Crystal, Symmetry, Case, Theory, Remark, Result, measured
Cu2CoI4, Fmm2, -, TPSS, -, net magnetic moment μ 0.00 Bohr magnetons per atom, -
Sr3TeS6, C2/m, -, rSCAN, doubtful: it includes the strain energy of another functional's geometry, E_f -1.24 eV/atom, -
MgZrIrRh, P-42m, -, HSEsol+SOC, -, atomic volume 15.7 Å³ per atom, -
Tl2SbBi, P-4m2, -, DFT (LDA), -, E_f 0.18 eV/atom, -
Gd2MoO2, I4/mmm, -, PBEsol+DMFT, 4f levels left out, computed band-gap energy 0.00 eV, -
MnFe2Al4, R-3m, -, DFT-PBEsol, doubtful, cell length a 4.140 angstrom; unit-cell parameter c 18.63 angstrom; ρ 4.947 g/cm3; ⟨dNN⟩ 2.433 angstrom; minimum first-shell coordination distance d_min of Mn 2.508 angstrom; d_max from Mn to its first coordination shell 2.684 angstrom, -
Mg3Pb3Cu4In4, C2/m, "ordered, space group C2/m, 75% unlike pairs", DFT-PBEsol, -, electronic density of states near the Fermi level (within about 0.4 eV) 0.361 states/eV per atom, -
HfTi2SiC4, P3m1, -, PET-OMAD-S (machine-learned potential), -, atomic volume 12.9 Å³ per atom, -
Co8Fe4AlSi3, Pm-3m, +3% equibiaxial strain in (001), DFT (LDA), -, computed band-gap energy 0.00 eV, -
Co4In3Ni3, P3m1, -, DFT-r2SCAN, -, net magnetic moment μ 0.93 Bohr magnetons per atom, -
Mo3Ag4Cu, P2/m, -, rSCAN, doubtful: it includes the strain energy of another functional's geometry, E_f 0.52 eV/atom, -
Pb2BiNbO6, C2/m, -, DFT-PBEsol, -, ρ 9.099 g/cm3; ⟨dNN⟩ 2.125 angstrom; cell length a 10.06 angstrom; lattice constant b 5.863 angstrom; unit-cell parameter c 6.091 angstrom; lattice angle β of the conventional cell 124.4 degrees, -
TaTi2C2, P6_3/mmc, -, LAK, doubtful: it includes the strain energy of another functional's geometry, E_f -0.67 eV/atom, -
MnNi5In4, P4/mmm, -, PBEsol+SOC, -, electronic density of states near the Fermi level (within about 0.2 eV) 0.532 states/eV per atom; highest spin moment of any atom 3.395 μ_B; largest magnitude of the atomic orbital moment μL 0.020 μ_B, -
La2Ni4PdSi3, P-4m2, -, DFT-PBEsol, -, E_f -0.72 eV/atom, -
Ag8In, I4/mmm, -, DFT-HSE06, "doubtful: the k-mesh, or the interpolation on it, may be too coarse", electronic density of states near the Fermi level (within about 0.2 eV) 0.234 states/eV per atom, -
Co3Si2, R-3m, -, DFT-PBEsol, -, electronic density of states near the Fermi level (within about 0.2 eV) 0.985 states/eV per atom; spin polarization near the Fermi level -31.23 %; highest spin moment of any atom 0.223 μ_B, -
L-LiTa3O8, -, -, DFT-HSE06, -, computed minimum direct band gap 5.260 eV, -
Nb6CrOsRu4, Immm, -, PET-OMat-S (machine-learned potential), -, atomic volume 15.9 Å³ per atom, -
In5Ga3Se7S, P3m1, under 0.5 GPa pressure, optB88-vdW, -, computed minimum direct band gap 0.527 eV, -
SnPb4Se5, R-3m, uniaxial [1-100] strain of +2.4%, PET-MAD-S 1.6 (machine-learned potential), -, atomic volume 29.4 Å³ per atom, -
MnRu4Pb3, I4/mmm, "under biaxial strain of +1.6% in the (001) plane, other dimensions fixed", DFT-HSE06, -, computed band-gap energy 0.00 eV, -
CCl3F3Ge, C2/m, on the lattice of CCl3F3Si, B3PW91, -, computed minimum direct band gap 6.705 eV, -
stillwellite-type PbBPO5, -, under 3 GPa pressure, MS-B86bl, -, atomic volume 11.9 Å³ per atom, PbBPO5 (P3121) at ambient pressure: volume = 11.55 Å³/atom (diffraction)